Benchmark for C14H12CdN8S2 (P-1)

Volume: calculated: r2SCAN+rVV10 11.35 Å³/atom | measured: 12.01 Å³/atom (296 K, diffraction)